Benchmark for Cs2B6H6 (Fm-3m)

Volume: calculated: DFT-PBEsol 14.97 Å³/atom; DFT-r2SCAN 15.68 Å³/atom | experiment: 15.62 Å³/atom (diffraction)
Lattice constant a: calculated: DFT-r2SCAN 9.564 Å; DFT-PBEsol 9.43 Å | experiment: 9.564 Å (diffraction)